Computed values

With r²SCAN, we obtain for cubic Ge<sub>7</sub>C (P-43m) a density of states within about 0.2 eV of the Fermi level of 0.070 states/eV per atom. Calculations on rhombohedral InGaN<sub>2</sub> (R-3m) with GGA-PBEsol yield a calculated band gap of 0.17 eV. In experiments on In0.5Ga0.5N (alloy, wurtzite, P63mc), the band gap is 1.75 eV (film, 295 K, optical absorption). With SevenNet-l3i5 (machine-learned potential), we obtain for rhombohedral AgFeMn<sub>2</sub>O<sub>6</sub> (R3) a lowest optical phonon at the zone centre (negative if imaginary) of 89.59 cm⁻¹. With PBE+U, we obtain for monoclinic Gd<sub>3</sub>TiCo (C2/m) a largest spin moment on one atom of 7.070 μB. Calculations on YTaO4 (P-4m2) with GGA-PBE yield a hole mass (harmonic mean over directions) of 1.421 m_e. With DFT-LDA, we obtain for trigonal MgCd<sub>2</sub>ZnS<sub>4</sub> (P3m1) a hole mass (harmonic mean over directions) of 0.383 m_e. With GGA-PBEsol, we obtain for rhombohedral CdHgZr<sub>2</sub>S<sub>6</sub> (R32) a volume of 22.1 Å³ per atom. Calculations on monoclinic HfZr<sub>2</sub>GeO<sub>8</sub> (Cm) with r²SCAN yield a formation energy of -3.25 eV per atom. With GGA-PBEsol, we obtain for zinc-blende ZnS (F-43m) a density of 4.200 g/cm³, a mean distance to the nearest neighbour of 2.321 Å, a lattice constant a of 5.361 Å and a mean distance from the S site to its 4 nearest neighbours of 2.321 Å. In experiments on it, the density is 4.09 g/cm³ (β, 300 K) and a = 5.408 Å (zincblende, 300 K). Calculations on rhombohedral AgAuAl (R3m) with EAM (force field) (remark: doubtful: it relaxed to a cell whose proportions differ from the given one's by over 8%) yield a shear modulus (Hill average) of 27.76 GPa, a Young's modulus (Hill average) of 77.20 GPa, an elastic constant C11 of 174.0 GPa, an elastic constant C12 of 110.2 GPa, an elastic constant C13 of 82.55 GPa and an elastic constant C33 of 162.2 GPa. With DFT-LDA, we obtain for rhombohedral MgCd<sub>3</sub>Zn<sub>3</sub>Se<sub>7</sub> (R3m) ((0001) plane strained biaxially by +4.5%) a hole mass (harmonic mean over directions) of 0.614 m_e, an energy relative to the unstrained cell of 29.61 meV/atom and a mean in-plane stress, positive in tension of 4.062 GPa. With GGA-PBE, we obtain for LaTi2SbO6 (Cm) a density of states within about 0.2 eV of the Fermi level of 0.125 states/eV per atom. With GGA-PBEsol, we obtain for SnSi5N8 (R-3m) an elastic Debye temperature of 1040 K. With GGA-PBEsol, we obtain for MoSi2C3 (P3m1) (+1% biaxial strain in the (0001) plane) a density of states within about 0.4 eV of the Fermi level of 0.341 states/eV per atom, an energy relative to the unstrained cell of 3.232 meV/atom and a mean in-plane stress, positive in tension of 4.716 GPa. With PET-MAD-S 1.6 (machine-learned potential), we obtain for cubic BaTiO<sub>3</sub> (remark: without LO-TO splitting) a highest zone-center phonon frequency of 458 cm⁻¹. In the lab, BaTiO3 (P4mm) shows a highest zone-centre phonon of 515 cm⁻¹ (single crystal, Raman). With GGA-PBE, we obtain for trigonal Cd<sub>2</sub>HgZnS<sub>4</sub> (P3m1) (remark: without LO-TO splitting) a highest zone-center phonon frequency of 307 cm⁻¹. Calculations on tetragonal Mg<sub>2</sub>SiO<sub>4</sub> (I4/mmm) with DFT-LDA yield a volume of 9.0 Å³ per atom. In experiments on Mg2SiO4 (Pnma), the volume is 10.34 Å³/atom (diffraction). With GGA-PBE, we obtain for monoclinic MgGaTe<sub>2</sub>I (P2/m) a formation energy of -0.47 eV per atom. Calculations on tetragonal Sr<sub>2</sub>TiSnO<sub>6</sub> (I4/m) (uniaxial [001] strain of +2%) with PET-OMAD-S (machine-learned potential) yield a volume of 12.6 Å³ per atom. With rev-vdW-DF2, we obtain for orthorhombic GaB<sub>3</sub>N<sub>2</sub>As<sub>2</sub> (Pmm2) (with the lattice vectors of GaB<sub>3</sub>N<sub>2</sub>P<sub>2</sub>) a mean distance to the nearest neighbour of 1.606 Å and a mean distance from the As site to its first shell of neighbours of 1.909 Å. With GGA-PBE, we obtain for a 2D sheet of BiSbS<sub>3</sub> (isotropic in-plane strain of -0.8%) a mean distance to the nearest neighbour of 2.748 Å, a height between the outermost atoms of 6.635 Å, a shortest distance from Bi to its first shell of neighbours of 2.730 Å and a longest distance from Bi to its first shell of neighbours of 2.983 Å. With GGA-PBEsol, we obtain for hexagonal BTaC<sub>2</sub> (P6<sub>3</sub>mc) (remark: without LO-TO splitting) a highest zone-center phonon frequency of 857 cm⁻¹. With GGA-PBE, we obtain for monoclinic Zn<sub>2</sub>Mn<sub>3</sub>O<sub>8</sub> (C2/m) (remark: doubtful: it includes the strain energy of another functional's geometry) a formation energy of -1.57 eV per atom. With RPBE, we obtain for MoCo (P4/mmm) a formation energy of 0.13 eV per atom.